Simulation summary

PBEsol gives Sn substituting for Bi in BaMg2Bi2 in P-3m1 (1 in 12) a lattice constant a of 4.848 Å, a lattice constant c of 8.154 Å, a mean distance from the doped site to its 4 nearest neighbours of 2.884 Å and a change in volume per atom of -0.313 %.
PBE+D3(BJ) gives silicon diselenide in Ibam, #72 a lattice constant a of 5.857 Å, a lattice constant b of 9.490 Å, a lattice constant c of 5.838 Å, a density of 3.808 g/cm³, a mean distance to the nearest neighbour of 2.295 Å and a mean distance from Si to its 4 nearest neighbours of 2.295 Å. In the lab, it shows a = 6.003 Å (quoted from Pearson's Handbook, on the paper's own axes) and a density of 3.65 g/cm³.